Simulation summary

* HfS$_{2}$, freestanding sheet, +1.5% uniaxial strain in its plane, at right angles to a shortest lattice vector: HSE06 calculated energy gap 2.01 eV
* ordered Ge$_{0.75}$Si$_{0.25}$O$_{2}$ in #10, -1.6% uniaxial strain along [001]: HSE06@PBE calculated energy gap 3.74 eV
* SiZr$_{2}$TiO$_{8}$ in #82: WC calculated energy gap 3.07 eV
* MgGeN$_{2}$ in #160: PBE calculated energy gap 0.49 eV; vs experiment: MgGeN2 (Pna21): band gap 4.28 eV (film, optical transmittance)
* rock-salt AgCl in Fm-3m, +1% biaxial strain in the (001) plane: HSE06@PBE calculated energy gap 2.27 eV; vs experiment: unstrained AgCl (Fm-3m): band gap 3.2 eV (298 K)
* LaAlO$_{3}$ in #74: r2SCAN calculated energy gap 4.34 eV; vs experiment: LaAlO3 (R-3c): band gap 5.6 eV (single crystal, optical measurement)
* BaAgAs in #194, +0.75% uniaxial strain along [0001]: TPSS calculated energy gap 0.00 eV
* NaN$_{3}$ in #12: HSE06@PBE calculated energy gap 5.18 eV